crystal	space group	measured	functional	remark	result
Mn3Fe4P	Im-3m	-	DFT (r2SCAN)	-	maximum local moment m_max 2.56 μB; magnetization 1.99 T; absolute value of the spin polarization at EF 13 %; energy of the lowest non-ferromagnetic order relative to the ferromagnetic state 12 meV per magnetic atom
CuCrF5	C2/c	-	r²SCAN+U	the magnetic order is undecided	maximum local moment m_max 2.36 μB; magnetization 0.00 T; energy of the lowest non-ferromagnetic order relative to the ferromagnetic state -20 meV per magnetic atom
Ag6PdCl8	Fm-3m	-	DFT (r2SCAN)	-	maximum local moment m_max 1.25 μB; magnetization 0.00 T; energy of the lowest non-ferromagnetic order relative to the ferromagnetic state -5.5 meV per magnetic atom
CuF2O2Sr2	No. 139	-	DFT (r2SCAN)	-	maximum local moment m_max 0.50 μB; magnetization 0.00 T; energy of the lowest non-ferromagnetic order relative to the ferromagnetic state -72 meV per magnetic atom
AsLiMn	No. 5	AsLiMn (tetragonal, antiferromagnetic, P4/nmm): ordered moment = 3.72 μB (for Mn, 1.6 K, neutron powder diffraction)	DFT (r2SCAN)	-	maximum local moment m_max 3.76 μB; magnetization 0.00 T; absolute value of the spin polarization at EF 0.0 %; energy of the lowest non-ferromagnetic order relative to the ferromagnetic state -15 meV per magnetic atom
NaNiO4Os	No. 13	-	r²SCAN+U	-	maximum local moment m_max 1.64 μB; magnetization 0.00 T; energy of the lowest non-ferromagnetic order relative to the ferromagnetic state -66.9 meV per magnetic atom
C6Cs2LiMnN6	No. 225	-	DFT (r2SCAN)	-	maximum local moment m_max 1.63 μB; magnetization 0.00 T; energy of the lowest non-ferromagnetic order relative to the ferromagnetic state -2 meV per magnetic atom
F5MnMo	No. 15	-	r²SCAN+U	-	maximum local moment m_max 4.16 μB; magnetization 0.00 T; energy of the lowest non-ferromagnetic order relative to the ferromagnetic state -5 meV per magnetic atom